Relaxed structures from a DFT study of Cu on Y's site in Y2O3 (Ia-3)

They can include metastable forms and reference structures, such as a clean host or a free molecule. Learned potentials proposed many of the starting structures, and made any amorphous part.

A periodic cell (CuO48Y31, charge -2), relaxed in r2SCAN with forces of up to 0.12 eV/Å left:
80
Lattice="0 0 -10.6087 0 10.6087 0 10.6087 0 0" pbc="T T T"
Y 2.638 2.987 -10.593
Y 7.954 7.607 -10.596
Y 5.325 10.603 -10.599
Cu 0.549 0.554 -10.059
O 3.842 1.39 -9.555
O 6.804 3.912 -9.578
O 1.492 6.699 -9.559
O 8.892 9.075 -9.364
O 9.567 1.531 -9.218
O 1.054 3.842 -9.219
O 6.329 6.769 -9.229
O 4.283 9.136 -9.21
O 6.698 1.05 -9.117
O 3.935 4.267 -9.104
O 9.235 6.289 -9.125
O 1.391 9.567 -9.078
Y 5.324 2.648 -8.309
Y 10.569 8.02 -8.342
Y 2.986 0.015 -7.97
Y 8.327 0 -7.987
Y 2.299 5.324 -7.961
Y 7.617 5.288 -7.973
Y 0.015 2.639 -7.621
Y 5.323 7.971 -7.617
O 1.39 1.054 -6.767
O 9.229 4.252 -6.796
O 3.933 6.354 -6.8
O 6.684 9.578 -6.785
O 4.266 1.505 -6.674
O 6.354 3.809 -6.675
O 1.031 6.804 -6.697
O 9.592 9.127 -6.641
O 6.802 6.678 -6.354
O 3.812 9.229 -6.358
O 9.136 1.398 -6.325
O 1.505 3.935 -6.342
Y 10.603 0.01 -5.284
Y 2.648 2.299 -5.284
Y 7.971 2.992 -5.286
Y 5.306 5.306 -5.303
Y 10.602 5.307 -5.318
Y 2.635 7.618 -5.322
Y 7.964 8.31 -5.31
Y 5.291 10.603 -5.302
O 6.769 1.38 -4.279
O 3.809 3.933 -4.255
O 9.094 6.663 -4.281
O 1.483 9.235 -4.32
O 1.05 1.492 -3.91
O 9.578 3.824 -3.925
O 4.255 6.802 -3.931
O 6.328 9.095 -3.946
O 3.912 1.031 -3.805
O 6.678 4.255 -3.807
O 1.379 6.33 -3.84
O 9.217 9.552 -3.81
Y 5.287 2.636 -2.991
Y 0.013 7.955 -3.002
Y 7.607 0.013 -2.655
Y 2.991 5.322 -2.638
Y 8.31 5.299 -2.644
Y 2.267 10.57 -2.59
Y 0 2.622 -2.282
Y 5.299 7.965 -2.299
O 9.074 1.244 -1.716
O 1.398 4.284 -1.473
O 6.663 6.328 -1.514
O 1.245 8.893 -1.535
O 3.968 9.592 -1.482
O 6.289 1.484 -1.374
O 4.251 3.813 -1.38
O 9.552 6.799 -1.392
O 6.799 9.217 -1.057
O 1.531 1.391 -1.042
O 9.127 3.968 -1.017
O 3.824 6.684 -1.031
Y 8.019 2.267 -0.039
Y 0.009 5.325 -0.006
Y 5.307 5.291 -0.006
Y 2.621 8.327 0

A periodic cell (CuO48Y31, charge -1, atomic moments summing to 1 μB), relaxed in r2SCAN with forces of up to 0.27 eV/Å left:
80
Lattice="0 0 -10.6087 0 10.6087 0 10.6087 0 0" pbc="T T T"
Cu 0.198 0.042 -10.569
Y 2.643 2.978 -10.603
Y 7.971 7.614 -10.605
Y 2.612 8.357 -10.603
Y 5.325 10.601 -10.607
O 3.843 1.376 -9.568
O 6.83 3.897 -9.585
O 1.5 6.702 -9.575
O 9.036 9.136 -9.495
O 9.743 1.361 -9.324
O 1.062 3.831 -9.225
O 6.346 6.777 -9.232
O 4.26 9.113 -9.228
O 6.738 1.03 -9.129
O 3.945 4.258 -9.106
O 9.243 6.312 -9.124
O 1.369 9.599 -9.122
Y 5.343 2.64 -8.319
Y 10.603 7.993 -8.349
Y 2.987 0.003 -7.976
Y 2.316 5.318 -7.959
Y 7.63 5.287 -7.975
Y 8.369 10.567 -8.01
Y 0.038 2.611 -7.651
Y 5.318 7.955 -7.618
O 1.405 1.038 -6.775
O 9.254 4.24 -6.818
O 3.937 6.348 -6.79
O 6.701 9.562 -6.809
O 4.28 1.493 -6.689
O 6.366 3.8 -6.687
O 1.054 6.805 -6.687
O 9.604 9.111 -6.665
O 9.15 1.38 -6.378
O 1.51 3.921 -6.356
O 6.815 6.672 -6.354
O 3.81 9.228 -6.351
Y 0.012 0.002 -5.296
Y 2.669 2.303 -5.301
Y 7.986 2.983 -5.313
Y 0.01 5.308 -5.31
Y 5.319 5.299 -5.308
Y 2.648 7.62 -5.295
Y 7.972 8.3 -5.314
Y 5.313 10.601 -5.311
O 6.806 1.37 -4.277
O 3.826 3.925 -4.263
O 9.13 6.69 -4.254
O 1.5 9.235 -4.215
O 1.055 1.504 -3.923
O 9.581 3.819 -3.932
O 4.265 6.791 -3.927
O 6.345 9.095 -3.94
O 3.932 1.04 -3.8
O 6.703 4.252 -3.82
O 1.379 6.363 -3.792
O 9.232 9.559 -3.824
Y 5.322 2.641 -2.995
Y 10.601 8.001 -2.949
Y 8.319 5.296 -2.652
Y 2.272 0.039 -2.598
Y 3 5.302 -2.644
Y 7.63 10.604 -2.646
Y 10.607 2.624 -2.282
Y 5.297 7.954 -2.303
O 9.182 1.112 -1.609
O 1.398 4.268 -1.483
O 6.676 6.332 -1.515
O 3.905 9.574 -1.485
O 6.344 1.479 -1.376
O 4.266 3.799 -1.381
O 9.577 6.792 -1.379
O 0.958 9.244 -1.292
O 6.78 9.213 -1.052
O 1.475 1.393 -1.008
O 9.132 3.932 -1.027
O 3.801 6.693 -1.035
Y 8.051 2.226 -0.027
Y 0.014 5.305 -0.002
Y 5.316 5.288 -0.005

A periodic cell (CuO48Y31, charge +2), relaxed in HSE06 with forces of up to 0.13 eV/Å left:
80
Lattice="0 0 -10.6087 0 10.6087 0 10.6087 0 0" pbc="T T T"
Y 7.876 2.331 -10.606
Y 2.648 2.985 -10.549
O 9.312 9.444 -9.753
O 3.833 1.389 -9.569
O 6.791 3.945 -9.555
O 1.501 6.725 -9.569
O 1.256 9.752 -9.452
O 6.36 6.835 -9.251
O 1.035 3.841 -9.209
O 4.205 9.138 -9.217
O 6.687 1.052 -9.118
O 9.482 1.628 -9.135
O 3.902 4.256 -9.127
O 9.237 6.455 -9.14
Y 0.027 8.006 -8.376
Y 5.308 2.672 -8.284
Y 2.99 0.059 -7.976
Y 7.616 5.342 -7.955
Y 8.302 10.592 -7.965
Y 2.312 5.343 -7.949
Y 5.285 7.959 -7.611
Y 0.077 2.721 -7.54
O 1.385 1.034 -6.774
O 9.245 4.279 -6.8
O 3.921 6.361 -6.792
O 6.686 9.571 -6.818
O 4.243 1.488 -6.692
O 6.36 3.832 -6.691
O 1.038 6.842 -6.705
O 9.564 9.131 -6.747
O 9.121 1.386 -6.423
O 6.78 6.698 -6.363
O 3.783 9.249 -6.364
O 1.513 3.938 -6.328
Y 10.608 0 -5.307
Y 2.668 2.303 -5.272
Y 7.95 2.997 -5.317
Y 5.304 5.305 -5.307
Y 10.607 5.304 -5.307
Y 2.657 7.613 -5.296
Y 7.938 8.305 -5.341
Y 5.302 10.608 -5.306
O 6.823 1.36 -4.251
O 3.827 3.91 -4.252
O 9.094 6.67 -4.286
O 1.485 9.223 -4.191
O 1.042 1.476 -3.866
O 9.569 3.766 -3.907
O 4.245 6.775 -3.923
O 6.364 9.12 -3.921
O 3.92 1.037 -3.796
O 6.685 4.246 -3.821
O 1.361 6.329 -3.815
O 9.222 9.574 -3.84
Y 10.53 7.887 -3.073
Y 5.321 2.648 -3.001
Y 2.989 5.266 -2.658
Y 8.293 5.265 -2.665
Y 2.306 0.015 -2.648
Y 7.615 10.549 -2.638
Y 5.299 7.936 -2.331
Y 10.578 2.602 -2.238
O 1.369 4.152 -1.473
O 6.703 6.352 -1.487
O 1.126 8.98 -1.479
O 3.92 9.555 -1.495
O 6.402 1.471 -1.397
O 4.246 3.774 -1.362
O 9.571 6.767 -1.405
O 9.35 0.855 -1.162
O 3.817 6.663 -1.058
O 9.105 3.883 -1.045
O 6.773 9.219 -1.044
O 1.294 1.163 -0.861
Y 7.959 7.623 -0.065
Y 5.303 0.001 -0.003
Cu 10.607 -0.001 -0.003
Y 5.304 5.303 -0.002
Y 10.607 5.304 -0.002
Y 2.73 8.277 -0.009

A periodic cell (CuO48Y31, net moment 2 μB), relaxed in HSE06 with forces of up to 0.11 eV/Å left:
80
Lattice="0 0 -10.6087 0 10.6087 0 10.6087 0 0" pbc="T T T"
Y 8.002 2.246 -10.592
Y 2.635 2.979 -10.58
O 9.211 9.286 -9.686
O 3.841 1.388 -9.565
O 6.815 3.917 -9.568
O 1.486 6.718 -9.578
O 9.674 1.405 -9.283
O 1.045 3.843 -9.221
O 6.357 6.811 -9.243
O 4.217 9.13 -9.232
O 1.321 9.68 -9.216
O 6.714 1.032 -9.124
O 3.924 4.259 -9.114
O 9.23 6.39 -9.134
Y 0.015 8.005 -8.363
Y 5.325 2.655 -8.308
Y 2.978 0.03 -7.976
Y 2.304 5.328 -7.955
Y 7.619 5.317 -7.966
Y 8.36 10.592 -8.009
Y 0.028 2.635 -7.628
Y 5.294 7.965 -7.624
O 1.387 1.044 -6.769
O 9.24 4.253 -6.815
O 3.922 6.36 -6.79
O 6.692 9.565 -6.817
O 4.258 1.497 -6.686
O 6.357 3.821 -6.69
O 1.041 6.816 -6.696
O 9.572 9.122 -6.72
O 9.129 1.375 -6.39
O 1.497 3.927 -6.353
O 6.786 6.688 -6.359
O 3.797 9.239 -6.36
Y 5.304 0 -5.308
Y 10.607 -0.001 -5.306
Y 2.653 2.305 -5.288
Y 7.966 2.989 -5.32
Y -0.001 5.304 -5.306
Y 5.303 5.304 -5.307
Y 2.64 7.617 -5.295
Y 7.953 8.305 -5.327
O 6.81 1.37 -4.253
O 3.821 3.92 -4.254
O 9.109 6.683 -4.26
O 1.479 9.231 -4.221
O 1.035 1.488 -3.895
O 9.565 3.792 -3.918
O 4.249 6.787 -3.923
O 6.347 9.111 -3.927
O 3.914 1.043 -3.797
O 6.686 4.249 -3.824
O 1.366 6.357 -3.797
O 9.219 9.563 -3.845
Y 5.314 2.643 -2.99
Y 10.577 7.974 -2.986
Y 8.304 5.28 -2.658
Y 2.247 0.019 -2.608
Y 2.986 5.29 -2.648
Y 7.629 10.579 -2.638
Y 10.591 2.602 -2.252
Y 5.281 7.953 -2.304
O 1.376 4.217 -1.479
O 6.683 6.349 -1.501
O 3.889 9.574 -1.492
O 9.287 0.925 -1.398
O 6.388 1.476 -1.381
O 4.249 3.797 -1.37
O 9.562 6.766 -1.392
O 0.924 9.212 -1.324
O 6.766 9.221 -1.05
O 9.121 3.889 -1.036
O 3.79 6.69 -1.047
O 1.397 1.322 -0.931
Y 5.304 5.305 -0.002
Y 10.607 5.304 -0.002
Y 7.971 7.629 -0.033
Y 2.606 8.361 -0.021
Cu 0.002 10.606 -0.005
Y 5.303 10.607 -0.002

A periodic cell (CuO48Y31, charge -1, net moment 1 μB), relaxed in HSE06:
80
Lattice="0 0 -10.6087 0 10.6087 0 10.6087 0 0" pbc="T T T"
Y 8.032 2.23 -10.602
Y 7.952 7.601 -10.602
O 3.837 1.391 -9.564
O 6.817 3.905 -9.571
O 1.475 6.714 -9.575
O 8.991 9.12 -9.473
O 9.662 1.372 -9.28
O 1.049 3.829 -9.23
O 6.332 6.782 -9.227
O 4.228 9.127 -9.233
O 1.313 9.631 -9.165
O 6.706 1.034 -9.125
O 3.94 4.276 -9.104
O 9.223 6.306 -9.129
Y 10.576 7.997 -8.352
Y 5.321 2.65 -8.317
Y 2.967 0.013 -7.989
Y 2.293 5.323 -7.964
Y 7.609 5.293 -7.965
Y 8.335 10.568 -7.994
Y 0.013 2.614 -7.646
Y 5.294 7.963 -7.615
O 1.387 1.047 -6.786
O 9.234 4.243 -6.806
O 3.918 6.356 -6.791
O 6.677 9.557 -6.791
O 4.262 1.492 -6.693
O 6.353 3.807 -6.682
O 1.035 6.801 -6.692
O 9.575 9.112 -6.665
O 9.13 1.381 -6.371
O 1.493 3.926 -6.36
O 6.789 6.681 -6.353
O 3.795 9.237 -6.361
Y 5.303 -0.001 -5.307
Y 10.607 0 -5.307
Y 2.654 2.305 -5.309
Y 7.975 2.99 -5.308
Y 5.303 5.304 -5.307
Y 10.607 5.304 -5.307
Y 2.632 7.618 -5.305
Y 7.953 8.303 -5.306
O 6.811 1.371 -4.253
O 3.817 3.927 -4.261
O 9.113 6.683 -4.252
O 1.476 9.227 -4.241
O 1.031 1.496 -3.95
O 9.572 3.807 -3.921
O 4.254 6.8 -3.932
O 6.344 9.116 -3.92
O 3.929 1.051 -3.823
O 6.688 4.252 -3.822
O 1.372 6.366 -3.807
O 9.219 9.561 -3.828
Y 5.312 2.645 -2.998
Y 10.592 7.994 -2.968
Y 2.272 0.041 -2.621
Y 2.997 5.315 -2.648
Y 8.314 5.284 -2.65
Y 7.639 10.595 -2.625
Y 0.031 2.61 -2.262
Y 5.285 7.958 -2.297
O 1.383 4.302 -1.485
O 6.667 6.333 -1.51
O 3.899 9.573 -1.489
O 9.295 0.975 -1.448
O 6.377 1.479 -1.381
O 4.275 3.826 -1.387
O 9.558 6.779 -1.384
O 0.938 9.242 -1.329
O 1.619 1.491 -1.145
O 9.131 3.893 -1.039
O 3.789 6.703 -1.042
O 6.769 9.217 -1.05
Y 5.303 -0.001 -0.002
Y 2.655 3.007 -0.012
Y 5.304 5.304 -0.003
Y 10.608 5.304 -0.003
Y 2.574 8.378 -0.011
Cu 10.608 10.604 -0.005

A periodic cell (CuO48Y31, charge -2), relaxed in HSE06 with forces of up to 0.10 eV/Å left:
80
Lattice="0 0 -10.6087 0 10.6087 0 10.6087 0 0" pbc="T T T"
Y 2.648 3.006 -10.6
Y 7.955 7.611 -10.591
Cu 1.083 0.178 -10.39
O 3.828 1.39 -9.56
O 6.775 3.91 -9.579
O 1.487 6.674 -9.564
O 8.888 9.07 -9.349
O 1.059 3.825 -9.219
O 6.328 6.76 -9.229
O 4.275 9.113 -9.222
O 6.643 1.019 -9.128
O 9.374 1.681 -9.095
O 3.926 4.265 -9.118
O 9.227 6.274 -9.129
O 1.404 9.502 -9.046
Y 5.313 2.636 -8.323
Y 10.548 7.995 -8.338
Y 3.004 0 -7.961
Y 8.319 0.025 -8
Y 2.291 5.31 -7.96
Y 7.608 5.274 -7.974
Y 10.588 2.64 -7.618
Y 5.329 7.963 -7.615
O 1.389 1.045 -6.789
O 9.218 4.265 -6.774
O 3.932 6.346 -6.803
O 6.682 9.57 -6.778
O 4.262 1.488 -6.686
O 6.35 3.799 -6.683
O 1.035 6.793 -6.697
O 9.592 9.125 -6.643
O 6.802 6.673 -6.356
O 3.819 9.216 -6.356
O 9.138 1.388 -6.273
O 1.502 3.937 -6.335
Y 10.604 0.002 -5.296
Y 2.642 2.292 -5.305
Y 7.97 2.995 -5.282
Y 5.307 5.296 -5.311
Y 10.603 5.308 -5.312
Y 2.64 7.601 -5.324
Y 7.971 8.312 -5.314
Y 5.303 10.598 -5.308
O 6.762 1.38 -4.28
O 3.812 3.92 -4.265
O 9.106 6.673 -4.27
O 1.492 9.221 -4.313
O 1.057 1.48 -3.927
O 9.576 3.832 -3.923
O 4.259 6.786 -3.938
O 6.337 9.096 -3.947
O 3.915 1.029 -3.826
O 6.679 4.256 -3.811
O 1.385 6.333 -3.835
O 9.225 9.546 -3.81
Y 5.29 2.63 -3.004
Y 0.014 7.958 -2.99
Y 7.611 0.015 -2.651
Y 2.997 5.305 -2.653
Y 8.314 5.302 -2.645
Y 2.295 10.553 -2.642
Y 10.593 2.617 -2.297
Y 5.315 7.952 -2.312
O 9.064 1.257 -1.711
O 1.397 4.278 -1.477
O 6.672 6.327 -1.509
O 1.238 8.927 -1.505
O 3.969 9.556 -1.505
O 6.266 1.462 -1.39
O 4.254 3.812 -1.391
O 9.557 6.797 -1.385
O 1.564 1.419 -1.113
O 3.832 6.665 -1.053
O 6.796 9.21 -1.063
O 9.126 3.969 -1.029
Y 8 2.275 -0.03
Y 0.002 5.303 -0.004
Y 5.313 5.285 -0.012
Y 2.651 8.27 -0.014
Y 5.31 10.595 -0.006

A periodic cell (CuO48Y31, charge -3, net moment 1 μB), relaxed in HSE06:
80
Lattice="0 0 -10.6087 0 10.6087 0 10.6087 0 0" pbc="T T T"
Y 5.314 0.004 -10.6
Y 0.018 5.306 -10.597
Y 7.965 7.618 -10.594
Cu 1.099 0.2 -10.367
O 3.818 1.407 -9.559
O 6.767 3.918 -9.579
O 1.505 6.665 -9.558
O 8.905 9.075 -9.352
O 1.065 3.813 -9.206
O 3.919 4.322 -9.231
O 6.341 6.772 -9.245
O 4.28 9.12 -9.226
O 6.636 1.029 -9.11
O 9.384 1.67 -9.107
O 9.237 6.28 -9.127
O 1.401 9.501 -9.051
Y 5.232 2.708 -8.266
Y 10.569 7.978 -8.332
Y 8.318 0.029 -8.002
Y 7.617 5.27 -7.976
Y 3.019 10.603 -7.959
Y 2.352 5.223 -7.89
Y 10.588 2.64 -7.612
Y 5.34 7.965 -7.621
O 1.408 1.047 -6.801
O 9.217 4.272 -6.777
O 3.926 6.426 -6.829
O 6.702 9.559 -6.775
O 4.32 1.377 -6.695
O 6.432 3.774 -6.693
O 1.038 6.78 -6.691
O 9.607 9.116 -6.639
O 6.795 6.658 -6.374
O 9.146 1.383 -6.28
O 1.391 3.924 -6.282
O 3.824 9.212 -6.348
Y 2.716 2.35 -5.39
Y 5.223 5.21 -5.399
Y 0.015 0.017 -5.296
Y 7.974 2.989 -5.278
Y 10.585 5.316 -5.309
Y 2.642 7.607 -5.329
Y 7.971 8.298 -5.319
Y 5.313 10.578 -5.3
O 6.778 1.366 -4.271
O 9.092 6.68 -4.255
O 1.496 9.229 -4.315
O 3.79 3.912 -4.187
O 4.246 6.778 -3.953
O 1.065 1.498 -3.936
O 9.565 3.837 -3.91
O 6.358 9.079 -3.941
O 3.926 1.028 -3.838
O 6.667 4.24 -3.822
O 1.373 6.342 -3.828
O 9.232 9.554 -3.809
Y 5.29 2.63 -3
Y 0.015 7.962 -2.988
Y 2.994 5.315 -2.652
Y 2.301 10.571 -2.658
Y 7.62 0.013 -2.646
Y 8.301 5.3 -2.65
Y 10.598 2.62 -2.303
Y 5.313 7.951 -2.328
O 9.072 1.255 -1.7
O 1.392 4.28 -1.475
O 6.682 6.346 -1.527
O 1.25 8.923 -1.512
O 3.977 9.572 -1.513
O 6.273 1.466 -1.384
O 4.264 3.814 -1.398
O 9.566 6.799 -1.382
O 1.556 1.416 -1.113
O 3.842 6.681 -1.063
O 6.8 9.216 -1.057
O 9.119 3.975 -1.019
Y 7.986 2.281 -0.014
Y 2.652 3.019 0
Y 5.326 5.292 -0.034
Y 2.653 8.266 -0.009

A periodic cell (CuO48Y31, charge -4), relaxed in HSE06:
80
Lattice="0 0 -10.6087 0 10.6087 0 10.6087 0 0" pbc="T T T"
Y 7.948 7.617 -10.586
Y 2.608 8.318 -10.575
Y 2.55 2.905 -10.508
Cu 0.783 0.791 -9.824
O 3.97 1.425 -9.625
O 6.761 3.926 -9.587
O 1.474 6.654 -9.605
O 8.908 9.09 -9.361
O 0.984 3.969 -9.185
O 6.318 6.774 -9.222
O 4.327 9.148 -9.238
O 6.655 1.005 -9.134
O 9.248 1.761 -9.069
O 3.912 4.266 -9.093
O 9.191 6.287 -9.141
O 1.543 9.243 -8.844
Y 5.323 2.634 -8.335
Y 10.551 7.974 -8.303
Y 2.903 0.102 -8.06
Y 8.318 0.033 -8
Y 2.274 5.323 -7.975
Y 7.608 5.272 -7.971
Y 0.101 2.55 -7.704
Y 5.3 7.996 -7.614
O 9.209 4.291 -6.765
O 3.929 6.353 -6.8
O 6.688 9.577 -6.784
O 4.266 1.516 -6.697
O 6.353 3.809 -6.679
O 1.021 6.761 -6.683
O 1.424 0.985 -6.639
O 9.56 9.102 -6.629
O 6.79 6.68 -6.351
O 9.148 1.372 -6.283
O 1.516 3.912 -6.343
O 3.845 9.21 -6.317
Y 5.287 -0.001 -5.336
Y 2.634 2.274 -5.286
Y 7.995 2.995 -5.308
Y -0.001 5.274 -5.321
Y 5.297 5.298 -5.311
Y 2.638 7.608 -5.338
Y 7.957 8.306 -5.305
Y 10.6 10.597 -5.284
O 6.774 1.387 -4.29
O 3.808 3.93 -4.256
O 9.103 6.66 -4.281
O 1.468 9.192 -4.322
O 1.004 1.475 -3.955
O 9.576 3.825 -3.921
O 4.258 6.79 -3.93
O 6.327 9.103 -3.949
O 3.925 1.022 -3.847
O 6.679 4.258 -3.819
O 1.386 6.319 -3.835
O 9.21 9.525 -3.791
Y 5.271 2.638 -3.001
Y 0.023 7.948 -2.992
Y 7.617 0.024 -2.661
Y 8.305 5.304 -2.652
Y 2.994 5.301 -2.613
Y 2.305 10.551 -2.634
Y 0.032 2.609 -2.292
Y 5.303 7.957 -2.303
O 9.09 1.248 -1.701
O 1.371 4.326 -1.461
O 6.66 6.328 -1.506
O 1.247 8.908 -1.518
O 3.979 9.56 -1.507
O 1.76 1.541 -1.362
O 6.287 1.469 -1.418
O 4.291 3.844 -1.399
O 9.525 6.817 -1.399
O 6.817 9.21 -1.084
O 9.101 3.979 -1.049
O 3.824 6.688 -1.032
Y 7.974 2.305 -0.058
Y 5.273 5.288 -0.001
Y 10.597 5.325 -0.009
Y 5.325 10.6 -0.011

A periodic cell (CuO48Y31, charge +2), relaxed in DD-RSH-CAM:
80
Lattice="0 0 -10.6087 0 10.6087 0 10.6087 0 0" pbc="T T T"
Y 7.977 2.25 -10.591
Y 2.658 3.007 -10.535
O 9.335 9.373 -9.8
O 3.862 1.398 -9.569
O 6.82 3.908 -9.566
O 1.48 6.751 -9.571
O 9.795 1.273 -9.375
O 6.356 6.815 -9.251
O 1.235 9.796 -9.339
O 1.041 3.863 -9.213
O 4.158 9.141 -9.231
O 6.75 1.04 -9.13
O 3.914 4.254 -9.124
O 9.227 6.448 -9.145
Y 0.019 7.978 -8.362
Y 5.338 2.667 -8.305
Y 3.006 0.076 -7.951
Y 7.614 5.33 -7.961
Y 8.358 10.586 -7.982
Y 2.305 5.339 -7.943
Y 0.075 2.659 -7.604
Y 5.279 7.96 -7.618
O 9.247 4.249 -6.819
O 3.909 6.368 -6.777
O 9.569 9.129 -6.754
O 6.698 9.564 -6.823
O 1.397 1.042 -6.748
O 4.253 1.487 -6.696
O 6.367 3.834 -6.701
O 1.044 6.821 -6.703
O 9.14 1.38 -6.452
O 1.486 3.915 -6.357
O 6.772 6.697 -6.369
O 3.791 9.248 -6.361
Y 10.607 0.001 -5.306
Y 2.666 2.306 -5.272
Y 7.959 2.993 -5.331
Y 5.302 5.303 -5.308
Y 10.607 5.305 -5.308
Y 2.648 7.615 -5.281
Y 7.941 8.302 -5.344
Y 5.302 10.607 -5.306
O 6.814 1.36 -4.254
O 9.119 6.694 -4.256
O 3.833 3.91 -4.243
O 1.465 9.228 -4.163
O 1.039 1.481 -3.86
O 9.564 3.788 -3.912
O 4.241 6.773 -3.913
O 6.354 9.12 -3.917
O 9.209 9.564 -3.864
O 3.908 1.045 -3.79
O 6.697 4.242 -3.838
O 1.359 6.357 -3.796
Y 5.329 2.65 -2.996
Y 10.533 7.948 -3.01
Y 2.992 5.28 -2.651
Y 8.301 5.267 -2.67
Y 7.6 10.534 -2.663
Y 2.248 0.02 -2.633
Y 10.585 2.629 -2.252
Y 5.266 7.941 -2.309
O 1.38 4.158 -1.47
O 6.693 6.355 -1.491
O 3.857 9.57 -1.482
O 6.447 1.466 -1.383
O 4.249 3.792 -1.363
O 9.563 6.747 -1.402
O 9.371 0.811 -1.275
O 0.811 9.335 -1.239
O 9.128 3.858 -1.041
O 3.787 6.699 -1.046
O 6.746 9.209 -1.047
O 1.271 1.235 -0.815
Y 7.947 7.601 -0.077
Cu -0.001 0 -0.002
Y 0 5.305 -0.004
Y 5.304 5.303 -0.003
Y 2.628 8.358 -0.025
Y 5.304 10.607 -0.002

A periodic cell (CuO48Y31, charge +2, net moment 4 μB), relaxed in DD-RSH-CAM:
80
Lattice="0 0 -10.6087 0 10.6087 0 10.6087 0 0" pbc="T T T"
Y 2.642 2.982 -10.57
Y 7.901 2.352 -10.54
O 9.275 9.285 -9.691
O 3.863 1.399 -9.556
O 6.798 3.925 -9.553
O 1.468 6.774 -9.554
O 9.65 1.378 -9.428
O 1.048 3.864 -9.229
O 6.35 6.811 -9.241
O 4.137 9.134 -9.231
O 1.212 9.918 -9.207
O 6.704 1.063 -9.121
O 3.918 4.265 -9.122
O 9.217 6.378 -9.131
Y 5.308 2.681 -8.286
Y 10.552 7.907 -8.329
Y 8.355 10.588 -8.025
Y 3.084 0.08 -7.908
Y 2.303 5.323 -7.939
Y 7.605 5.327 -7.94
Y 0.039 2.645 -7.643
Y 5.291 7.956 -7.61
O 1.396 1.006 -6.803
O 9.239 4.247 -6.818
O 3.91 6.368 -6.776
O 6.696 9.565 -6.826
O 4.26 1.5 -6.675
O 6.364 3.836 -6.694
O 1.035 6.801 -6.691
O 9.572 9.121 -6.727
O 9.147 1.378 -6.445
O 1.479 3.898 -6.364
O 6.78 6.699 -6.359
O 3.813 9.245 -6.348
Y 5.303 -0.001 -5.306
Y 10.607 0.001 -5.306
Y 2.652 2.306 -5.269
Y 7.968 2.988 -5.334
Y 5.302 5.303 -5.308
Y 10.607 5.305 -5.308
Y 2.639 7.62 -5.278
Y 7.954 8.302 -5.346
O 6.792 1.363 -4.267
O 3.825 3.909 -4.254
O 9.127 6.71 -4.249
O 1.458 9.23 -4.171
O 1.036 1.488 -3.886
O 9.572 3.808 -3.923
O 4.244 6.771 -3.92
O 6.347 9.107 -3.938
O 3.91 1.044 -3.786
O 6.696 4.242 -3.839
O 1.367 6.359 -3.797
O 9.21 9.6 -3.81
Y 5.317 2.653 -3.004
Y 10.569 7.963 -2.97
Y 3.002 5.283 -2.673
Y 8.304 5.284 -2.674
Y 7.522 10.529 -2.707
Y 2.251 0.018 -2.59
Y 0.052 2.702 -2.285
Y 5.297 7.927 -2.327
O 1.39 4.228 -1.484
O 6.689 6.345 -1.492
O 3.903 9.547 -1.491
O 9.394 0.69 -1.406
O 6.468 1.473 -1.383
O 4.256 3.796 -1.373
O 9.557 6.745 -1.385
O 0.955 9.231 -1.186
O 9.139 3.835 -1.059
O 3.809 6.683 -1.059
O 6.744 9.21 -1.058
O 1.332 1.324 -0.923
Y 2.704 8.256 -0.076
Cu 10.608 0 -0.003
Y 0 5.305 -0.003
Y 5.304 5.303 -0.003
Y 7.964 7.627 -0.042
Y 5.304 10.608 -0.001

A periodic cell (CuO48Y31, net moment 2 μB), relaxed in DD-RSH-CAM:
80
Lattice="0 0 -10.6087 0 10.6087 0 10.6087 0 0" pbc="T T T"
Y 8.014 2.229 -10.589
Y 2.629 2.98 -10.578
O 9.244 9.3 -9.718
O 3.852 1.393 -9.563
O 6.811 3.91 -9.564
O 1.481 6.73 -9.578
O 9.709 1.367 -9.3
O 1.047 3.854 -9.217
O 6.358 6.807 -9.24
O 4.207 9.137 -9.232
O 1.307 9.714 -9.249
O 6.727 1.033 -9.129
O 3.919 4.256 -9.12
O 9.227 6.4 -9.14
Y 0.019 8.016 -8.383
Y 5.327 2.657 -8.313
Y 2.98 0.031 -7.982
Y 2.297 5.329 -7.954
Y 7.613 5.318 -7.969
Y 8.379 10.588 -8.019
Y 0.031 2.629 -7.63
Y 5.29 7.967 -7.618
O 1.393 1.047 -6.758
O 9.236 4.249 -6.81
O 3.916 6.362 -6.783
O 6.697 9.561 -6.814
O 4.254 1.491 -6.691
O 6.361 3.828 -6.694
O 1.046 6.813 -6.701
O 9.574 9.127 -6.733
O 9.137 1.379 -6.402
O 1.49 3.921 -6.355
O 6.779 6.692 -6.363
O 3.799 9.237 -6.362
Y 5.304 0 -5.307
Y 10.607 0 -5.306
Y 2.655 2.299 -5.283
Y 7.966 2.993 -5.32
Y -0.001 5.304 -5.307
Y 5.303 5.304 -5.307
Y 2.64 7.614 -5.293
Y 7.951 8.311 -5.331
O 6.806 1.371 -4.252
O 9.116 6.688 -4.258
O 3.828 3.916 -4.25
O 1.47 9.228 -4.21
O 1.032 1.482 -3.882
O 9.561 3.796 -3.913
O 4.246 6.78 -3.919
O 6.352 9.117 -3.922
O 9.213 9.561 -3.855
O 3.909 1.047 -3.799
O 6.691 4.247 -3.831
O 1.37 6.359 -3.802
Y 5.317 2.641 -2.996
Y 10.575 7.979 -2.984
Y 8.31 5.279 -2.66
Y 2.228 0.021 -2.596
Y 2.993 5.289 -2.645
Y 7.626 10.577 -2.632
Y 5.28 7.951 -2.299
Y 10.587 2.592 -2.232
O 1.379 4.208 -1.473
O 6.688 6.352 -1.494
O 3.878 9.575 -1.486
O 9.3 0.893 -1.366
O 6.398 1.47 -1.382
O 4.248 3.8 -1.373
O 9.559 6.755 -1.397
O 0.892 9.245 -1.311
O 3.795 6.697 -1.05
O 6.755 9.214 -1.051
O 9.126 3.878 -1.036
O 1.363 1.308 -0.897
Y 5.303 -0.001 -0.003
Y 5.303 5.304 -0.003
Y 10.607 5.304 -0.003
Y 7.977 7.628 -0.035
Y 2.593 8.38 -0.024
Cu 0 10.605 -0.006
